Q: What does DFT-PBE give for NiRu2Si6 (P-3m1, No. 164)?
A: The density is 5.406 g/cm³, the mean distance to the nearest neighbour is 2.406 Å, the lattice constant a is 3.879 Å, the lattice constant c is 10.12 Å and the mean distance from the Ru site to its 8 nearest neighbours is 2.462 Å.

Task: estimate the DFT-PBEsol result for safflorite (cobalt diarsenide) (Pnnm, No. 58).
Answer: density 7.659 g/cm³, mean distance to the nearest neighbour 2.323 Å, lattice constant a 5.071 Å, lattice constant b 5.833 Å, lattice constant c 3.061 Å and shortest distance from Co to another atom 2.323 Å
Experimentally, it has a density of 7.2 g/cm³ (orthorhombic).

Task: estimate the DFT-PBEsol result for Co2Y2O3S3 (P-4m2, No. 115).
Answer: density 5.021 g/cm³, mean distance to the nearest neighbour 2.123 Å, lattice constant a 3.604 Å, lattice constant c 11.20 Å and mean distance from the Co site to its 5 nearest neighbours 2.010 Å

Q: What does DFT-PBEsol give for NbTaNa2O6 (R-3, No. 148)?
A: The density is 5.822 g/cm³, the mean distance to the nearest neighbour is 2.064 Å, the lattice constant a is 5.498 Å, the lattice constant c is 13.59 Å and the mean distance from the Na site to its 3 nearest neighbours is 2.406 Å.

Q: What does DFT-PBEsol give for SiSb (P63/mmc, No. 194)?
A: The density is 4.750 g/cm³, the mean distance to the nearest neighbour is 2.705 Å, the lattice constant a is 4.686 Å, the lattice constant c is 5.511 Å and the shortest distance from Si to another atom is 2.705 Å.

Q: What does DFT-PBE give for InSbSe2 (P3m1)?
A: The density is 4.012 g/cm³, the mean distance to the nearest neighbour is 2.756 Å, the lattice constant a is 4.798 Å, the lattice constant c is 8.188 Å and the mean distance from the In site to its 4 nearest neighbours is 3.227 Å.

Q: What does DFT-PBEsol give for SiO2 (Ima2) (+0.8% biaxial strain in the (001) plane)?
A: The density is 1.796 g/cm³, the mean distance to the nearest neighbour is 1.618 Å, the shortest distance from Si to its first shell of neighbours is 1.613 Å, the longest distance from Si to its first shell of neighbours is 1.626 Å and the strain normal to the (001) plane is 0.226 %.
As measured, unstrained SiO2 (low-tridymite) has a density of 2.26 g/cm³ (298 K).

Task: estimate the DFT-PBEsol result for TiSi2 (Fm-3m).
Answer: density 3.411 g/cm³, mean distance to the nearest neighbour 2.543 Å, lattice constant a 5.873 Å and mean distance from the Ti site to its 8 nearest neighbours 2.543 Å
In experiments on TiSi2 (Fddd), the density is 4.13 g/cm³ (pycnometry).

Q: What does DFT-PBE give for CoPd (C2/m, No. 12)?
A: The density is 10.32 g/cm³, the mean distance to the nearest neighbour is 2.538 Å, the lattice constant a is 8.937 Å, the lattice constant b is 2.680 Å, the lattice constant c is 4.566 Å and the β of the conventional cell is 103.3 °.

Q: What does DFT-r2SCAN give for half-Heusler BiPtLu?
A: The density is 13.21 g/cm³, the mean distance to the nearest neighbour is 2.870 Å, the lattice constant a is 6.628 Å and the mean distance from the Pt site to its 8 nearest neighbours is 2.870 Å.
When it is measured, a = 6.586 Å (295 K, powder X-ray diffraction refinement).

Q: What does PBE+D3(BJ) give for ReNbSSe3 (P3m1, No. 156)?
A: The density is 7.769 g/cm³, the mean distance to the nearest neighbour is 2.508 Å, the lattice constant a is 3.343 Å, the lattice constant c is 12.11 Å and the mean distance from the Nb site to its 6 nearest neighbours is 2.575 Å.

Task: estimate the DFT-PBE result for HfTi2C3 (P-3m1).
Answer: density 7.810 g/cm³, mean distance to the nearest neighbour 2.211 Å, lattice constant a 3.150 Å, lattice constant c 7.675 Å and mean distance from the Ti site to its 6 nearest neighbours 2.198 Å

Q: What does DFT-PBE give for In3P2Sb (P3m1, No. 156)?
A: The density is 4.936 g/cm³, the mean distance to the nearest neighbour is 2.624 Å, the lattice constant a is 4.368 Å, the lattice constant c is 10.75 Å and the mean distance from the In site to its 4 nearest neighbours is 2.683 Å.

Q: What does rev-vdW-DF2 give for WZrS2Se2 (P3m1)?
A: The density is 6.468 g/cm³, the mean distance to the nearest neighbour is 2.539 Å, the lattice constant a is 3.416 Å, the lattice constant c is 12.63 Å and the mean distance from the Zr site to its 6 nearest neighbours is 2.601 Å.

Q: What does DFT-PBEsol give for CaCu5-type Co5La (P6/mmm, No. 191)?
A: The density is 8.720 g/cm³, the mean distance to the nearest neighbour is 2.494 Å, the lattice constant a is 4.928 Å, the lattice constant c is 3.926 Å and the mean distance from the La site to its 18 nearest neighbours is 3.049 Å.
Experimentally, Co5La (P6/mmm) has a density of 8.03 g/cm³ (X-ray density) and a = 5.12, c = 3.98 Å.

Task: estimate the DFT-PBE result for rutile zinc fluoride (P42/mnm, No. 136).
Answer: density 4.673 g/cm³, mean distance to the nearest neighbour 2.067 Å, lattice constant a 4.803 Å, lattice constant c 3.184 Å and mean distance from the Zn site to its 6 nearest neighbours 2.072 Å
In experiments on ZnF2 (P42/mnm), the density is 4.84 g/cm³ (tetragonal) and a = 4.711, c = 3.132 Å (rutile).

Q: What does DFT-PBEsol give for Al2TaCo3 (Cm)?
A: The density is 9.129 g/cm³, the mean distance to the nearest neighbour is 2.437 Å, the lattice constant a is 10.72 Å, the lattice constant b is 3.673 Å, the lattice constant c is 7.613 Å and the β of the conventional cell is 91.22 °.

Q: What does DFT-PBE give for Ti2Si3C5 (R3m)?
A: The density is 3.445 g/cm³, the mean distance to the nearest neighbour is 1.925 Å, the lattice constant a is 3.184 Å, the lattice constant c is 39.52 Å and the mean distance from the Ti site to its 4 nearest neighbours is 2.018 Å.

Task: estimate the DFT-r2SCAN result for Al2YSc3N6 (Cm, No. 8).
Answer: density 3.776 g/cm³, mean distance to the nearest neighbour 1.989 Å, lattice constant a 11.70 Å, lattice constant b 3.469 Å, lattice constant c 7.885 Å and β of the conventional cell 96.28 °

Q: What does rev-vdW-DF2 give for Al2PCl (P-6m2, No. 187)?
A: The density is 1.705 g/cm³, the mean distance to the nearest neighbour is 2.476 Å, the lattice constant a is 3.874 Å, the lattice constant c is 18.04 Å and the mean distance from the Al site to its 3 nearest neighbours is 2.476 Å.

Task: estimate the rev-vdW-DF2 result for Ti2S3Se (P3m1, No. 156).
Answer: density 3.861 g/cm³, mean distance to the nearest neighbour 2.441 Å, lattice constant a 3.416 Å, lattice constant c 11.53 Å and mean distance from the Ti site to its 6 nearest neighbours 2.455 Å

Task: estimate the DFT-PBEsol result for GaAl5P6 (P3m1).
Answer: density 2.647 g/cm³, mean distance to the nearest neighbour 2.364 Å, lattice constant a 3.857 Å, lattice constant c 19.01 Å and mean distance from the P site to its 4 nearest neighbours 2.367 Å

Task: estimate the DFT-PBEsol result for AlGaY6N8 (P3m1, No. 156).
Answer: density 5.002 g/cm³, mean distance to the nearest neighbour 2.045 Å, lattice constant a 7.549 Å, lattice constant c 4.993 Å and mean distance from the Y site to its 4 nearest neighbours 2.279 Å

Q: What does DFT (LDA) give for Nb2BaSrO6 (P4/mmm, No. 123)?
A: The density is 6.471 g/cm³, the mean distance to the nearest neighbour is 2.174 Å, the lattice constant a is 5.693 Å, the lattice constant c is 4.013 Å and the mean distance from the Ba site to its 12 nearest neighbours is 2.859 Å.